hexagonal Al3PtIrNiZr3 [P-6, hexagonal] by DFT-r2SCAN -> volume 17.0 Å³/atom
orthorhombic AmNaGeO4 [Pnma, orthorhombic] by DFT-r2SCAN -> volume 14.7 Å³/atom
monoclinic CuPdNi4 [C2/m, monoclinic] by DFT-r2SCAN -> volume 11.5 Å³/atom
Cr3Ru [P4/mmm] by DFT-r2SCAN -> volume 13.0 Å³/atom
monoclinic SmNdBr3 [C2/m, monoclinic] by r2SCAN+rVV10 -> volume 31.4 Å³/atom
MoCrAl [I4mm] by DFT-r2SCAN -> volume 14.3 Å³/atom
orthorhombic InFe2Hf2 [Cmmm, orthorhombic] by DFT-r2SCAN -> volume 17.7 Å³/atom
tetragonal CuFeSc2C [P4/mmm, tetragonal] by DFT-r2SCAN -> volume 15.0 Å³/atom
monoclinic AuSc [P21/m, monoclinic] by DFT-r2SCAN -> volume 19.9 Å³/atom; vs experiment: AuSc (Pm-3m): volume 19.14 Å³/atom (diffraction)
triclinic C14H28CuN2O12S2 [P-1, triclinic] by r2SCAN+rVV10 -> volume 9.1 Å³/atom
Mg2B [R3m] by DFT-r2SCAN -> volume 15.8 Å³/atom
Yb2Au [Pnma] by DFT-r2SCAN -> volume 26.5 Å³/atom; vs experiment: volume 27.98 Å³/atom (diffraction)
monoclinic NbMnO3F [P21/m, monoclinic] by r2SCAN+U -> volume 12.9 Å³/atom
tetragonal SnLaOTe2 [P4/nmm, tetragonal] by r2SCAN+rVV10 -> volume 28.0 Å³/atom
tetragonal MoPr2O6 [I41/acd, tetragonal] by DFT-r2SCAN -> volume 14.6 Å³/atom; vs experiment: MoPr2O6 (I-4c2): volume 14.28 Å³/atom (295 K, diffraction)
monoclinic Ni2Rb3Cl8 [C2, monoclinic] by r2SCAN+U+rVV10 -> volume 28.6 Å³/atom
monoclinic caesium trivanadate (CsV3O8) [P21/m, monoclinic] by DFT-r2SCAN -> volume 14.7 Å³/atom
monoclinic PaCd2Na3S6 [C2/m, monoclinic] by DFT-r2SCAN -> volume 21.8 Å³/atom
monoclinic AuBa8N2 [C2/c, monoclinic] by r2SCAN+rVV10 -> volume 50.2 Å³/atom
V4N3 [I4/mmm] by DFT-r2SCAN -> volume 9.5 Å³/atom
monoclinic Cu3Ag5HP4O16 [C2/c, monoclinic] by r2SCAN+U -> volume 11.9 Å³/atom; vs experiment: volume 11.91 Å³/atom (293 K, diffraction)
rhombohedral CoFe3Nb2 [R-3m, rhombohedral] by DFT-r2SCAN -> volume 13.6 Å³/atom
triclinic TiCuPSe5 [P-1, triclinic] by r2SCAN+rVV10 -> volume 23.9 Å³/atom
ZrNbZn6 [P4/mmm] by DFT-r2SCAN -> volume 15.6 Å³/atom